## BaCaGeS4 [P21/m]
r2SCAN+rVV10 shifted to the HSE06 gap results
refractive index at 589 nm (along b): 2.28
refractive index at 589 nm (at 29° from a): 2.30
refractive index at 589 nm (at 11° from c): 2.33

## Ga2TiF6 [C2/m, No. 12]
r2SCAN+U+rVV10 results
hole mass (at 19° from a): 0.76 m_e
hole mass (at 19° from the normal to the ab plane): 2.3 m_e
hole mass (along b): 13 m_e

## Ag7Zn2Al2 [Imm2]
r2SCAN results
electrons per atom (filled shells, Ag 4d): 9.8
band centre from the Fermi level (filled shells, Ag 4d): -5.38 eV
electrons per atom (filled shells, Zn 3d): 10
band centre from the Fermi level (filled shells, Zn 3d): -7.79 eV
electrons per atom (filled shells, Al 3p): 2.9
band centre from the Fermi level (filled shells, Al 3p): -3.47 eV

## LiPd2Al4 [R-3m]
r2SCAN results
electrons per atom (filled shells, Pd 4d): 9.3
band centre from the Fermi level (filled shells, Pd 4d): -4.32 eV
electrons per atom (filled shells, Al 3p): 2.2
band centre from the Fermi level (filled shells, Al 3p): -3.44 eV

## Rh2ZnSn [Fm-3m, No. 225]
r2SCAN results
elastic constant (C11): 195 GPa
elastic constant (C12): 191 GPa
elastic constant (C44): 88.3 GPa

## La7Ni3 [P63mc]
r2SCAN results
volume: 28.4 Å³/atom
lab value: volume = 28.83 Å³/atom (diffraction)

## Ag6Cl5F [C2/m, No. 12]
r2SCAN results
mean Bader basin volume (Ag): 18.9 Å³
mean Bader basin volume (Cl): 23.0 Å³
mean Bader basin volume (F): 12.7 Å³

## PtAu2In6 [Immm, No. 71]
r2SCAN results
interband ε2 (0.5 eV): 43
interband ε2 (0.75 eV): 31
interband ε2 (1 eV): 23
interband ε2 (1.25 eV): 16
interband ε2 (1.5 eV): 11
interband ε2 (2 eV): 13

## Zr6CBr12 [R-3, No. 148]
r2SCAN+rVV10 results
mean electron mass: 2.40 m_e

## Hg2In2PaI6 [C2/m, No. 12]
r2SCAN+rVV10 results
volume: 42.5 Å³/atom

## BaMg2Zn3 [Cmcm, No. 63]
r2SCAN results
quadrupole coupling size (Mg): 1.36 MHz
highest NQR line (Mg): 0.375 MHz

## Ba3Zn4Ga4 [Immm]
r2SCAN results
resistivity times mean free path along worst axis: 28.0 ×10⁻¹⁶ Ω m²

## RbCd4As2P [R-3m]
r2SCAN+rVV10 results
colour CIELAB (L*): 63
colour CIELAB (a*): 4
colour CIELAB (b*): -7
colour CIELAB (C*): 8

## Ti5Ru4Pd [P4/mmm, No. 123]
r2SCAN results
plasma frequency: 3.65 eV
rms Fermi velocity: 3.24 ×10⁵ m/s
resistivity times mean free path: 13.9 ×10⁻¹⁶ Ω m²
lowest plasma frequency: 3.34 eV
highest plasma frequency: 3.79 eV
resistivity times mean free path along best axis: 12.4 ×10⁻¹⁶ Ω m²

## BaGa2GeSe6 [C2/c]
r2SCAN+rVV10 results
calculated band gap: 1.68 eV
lab value: BaGa2GeSe6 (R3): band gap = 2.81 eV

## NbMn3Pt12 [P4/mmm, No. 123]
r2SCAN results
volume: 15.2 Å³/atom